Simulation summary

compound  space group  system  method  remark  result  expt.
trigonal NbFe8Al3  P3m1  -  DFT (PBEsol)  -  electronic DOS in a window of about ±0.4 eV centered on the Fermi energy 1.019 states/eV per atom; spin polarisation near the Fermi level 1.10 %; highest spin moment of any atom 1.517 μ_B  -
tetragonal TiPd3Zn2  P4/mmm  -  r2SCAN meta-GGA  -  electronic DOS in a window of about ±0.4 eV centered on the Fermi energy 0.429 states/eV per atom; spin polarisation near the Fermi level 18.63 %; highest spin moment of any atom 0.673 μ_B  -
trigonal TiPtS4  P-3m1  neutral interstitial Pt (Pt_i), 24 atoms per supercell  r²SCAN+rVV10  -  electronic DOS in a window of about ±0.4 eV centered on the Fermi energy 0.324 states/eV per atom  -
trigonal Ca3Cu2Mn2As4  P-3m1  neutral missing Cu atom (v_Cu), 33 atoms per supercell  DFT (PBEsol)  -  electronic DOS in a window of about ±0.4 eV centered on the Fermi energy 0.278 states/eV per atom; total spin moment ms of the cell 0.043 μ_B; highest spin moment of any atom 3.438 μ_B  -
tetragonal Sr2Pt4PdGa3  P-4m2  Si substitutional on Ga (Si_Ga) (8-fold site), 1 out of 12  HSE06 hybrid DFT  -  electronic DOS in a window of about ±0.4 eV centered on the Fermi energy 0.337 states/eV per atom  -
orthorhombic MoCoGe  Pnma  -  r²SCAN+rVV10  -  electronic DOS in a window of about ±0.4 eV centered on the Fermi energy 0.849 states/eV per atom  -
tetragonal MgY2Pd3  P4/mmm  -  DFT-LDA  -  electronic DOS in a window of about ±0.4 eV centered on the Fermi energy 0.476 states/eV per atom  -
monoclinic Ta3W3Mo  Cm  neutral missing Ta atom (v_Ta) (site 3 of 3), 28 atoms per supercell  r2SCAN meta-GGA  -  electronic DOS in a window of about ±0.4 eV centered on the Fermi energy 0.682 states/eV per atom  -
orthorhombic TiTaNi2Si2  Amm2  neutral missing Ti atom (v_Ti), 24 atoms per supercell  HSE06 hybrid DFT  -  electronic DOS in a window of about ±0.4 eV centered on the Fermi energy 0.474 states/eV per atom  -
cubic Mn3SnC  Pm-3m  -  r2SCAN meta-GGA  -  electronic DOS in a window of about ±0.4 eV centered on the Fermi energy 0.593 states/eV per atom; spin polarisation near the Fermi level -27.43 %; highest spin moment of any atom 3.418 μ_B  ordered moment = 2.4 μB (cubic antiperovskite, powder, for Mn, neutron diffraction)
trigonal Au4In3Sn3  P3m1  Ag substitutional on Au (Ag_Au) (site 1 of 4), 1 out of 12  DFT (PBEsol)  -  electronic DOS in a window of about ±0.4 eV centered on the Fermi energy 0.362 states/eV per atom  -
tetragonal Y2NiN2  I4/mmm  Co substitutional on Ni (Co_Ni), 1 out of 5  DFT-LDA  -  electronic DOS in a window of about ±0.4 eV centered on the Fermi energy 0.357 states/eV per atom; spin polarisation near the Fermi level -20.82 %; total spin moment ms of the cell 1.247 μ_B; highest spin moment of any atom 1.098 μ_B  -
Ca2Ni4PAs3  C222  Si substituting for As (4-fold site), 1 in 9  DFT (PBEsol)  -  electronic DOS in a window of about ±0.4 eV centered on the Fermi energy 0.558 states/eV per atom  -
4H-barium ruthenium trioxide  P63/mmc  -  DFT-LDA  -  electronic DOS in a window of about ±0.4 eV centered on the Fermi energy 0.616 states/eV per atom  -
orthorhombic CaLa2Cu4Si4  Immm  neutral missing Si atom (v_Si) (3-fold site), 33 atoms per supercell  N12  -  electronic DOS in a window of about ±0.4 eV centered on the Fermi energy 0.480 states/eV per atom  -
orthorhombic Ca5Zn2Sb  Fmmm  -  HSEsol  -  electronic DOS in a window of about ±0.4 eV centered on the Fermi energy 0.720 states/eV per atom  -
alpha-Cu3V2O8  P-1  -  r2SCAN meta-GGA  -  electronic DOS in a window of about ±0.4 eV centered on the Fermi energy 0.034 states/eV per atom; spin polarisation near the Fermi level -24.33 %; highest spin moment of any atom 0.687 μ_B  -
hexagonal ScPd6Ge2  P-62m  -  WC  -  electronic DOS in a window of about ±0.4 eV centered on the Fermi energy 0.340 states/eV per atom  -
tetragonal TaNb2MoCo8  P-4m2  Zr substitutional on Nb (Zr_Nb), 1 out of 4  DFT (PBEsol)  -  electronic DOS in a window of about ±0.4 eV centered on the Fermi energy 1.522 states/eV per atom  -
Ir3Sn  P4/mmm  -  DFT (PBEsol)  -  electronic DOS in a window of about ±0.4 eV centered on the Fermi energy 0.977 states/eV per atom  -
tetragonal La2Sc2In2O  I4/mmm  -  HSE06 hybrid DFT  doubtful: the average over energy may be far from the value at the Fermi level itself, and can even change the other way  electronic DOS in a window of about ±0.4 eV centered on the Fermi energy 0.345 states/eV per atom  -
ZnInGeAs3  Cm  Bi substituting for Zn, 1 in 6  optPBE-vdW  -  electronic DOS in a window of about ±0.4 eV centered on the Fermi energy 0.140 states/eV per atom  -
tetragonal HfPdCu  P4/nmm  neutral missing Cu atom (v_Cu), 24 atoms per supercell  DFT (PBEsol)  -  electronic DOS in a window of about ±0.4 eV centered on the Fermi energy 0.384 states/eV per atom  -
monoclinic La3Al2Tl2Sn2  Cm  -  DFT (PBEsol)  -  electronic DOS in a window of about ±0.4 eV centered on the Fermi energy 0.391 states/eV per atom; formation energy referenced to the C2/m phases of La3Tl4Sn2 and La3Al4Sn2 37.38 meV/atom  -